Simulation summary

formula & symmetry & case & experiment & method & volume per atom [Å³/atom] \\
\hline
CsK$_{2}$BiO$_{4}$ & I$\bar{4}$2m, No. 121 & at 5 GPa & - & r2SCAN+D3(BJ)-ATM+SOC & 19.6 \\
MnHgCl$_{2}$ & C2/m, No. 12 & - & - & GGA-PBEsol & 25.5 \\
Ga$_{2}$ScAsS$_{3}$ & Cm, No. 8 & - & - & GGA-PBEsol & 24.1 \\
Si & P43212 & - & Si (Fd-3m): volume = 20.02 Å³/atom (300 K, diffraction) & LDA & 17.5 \\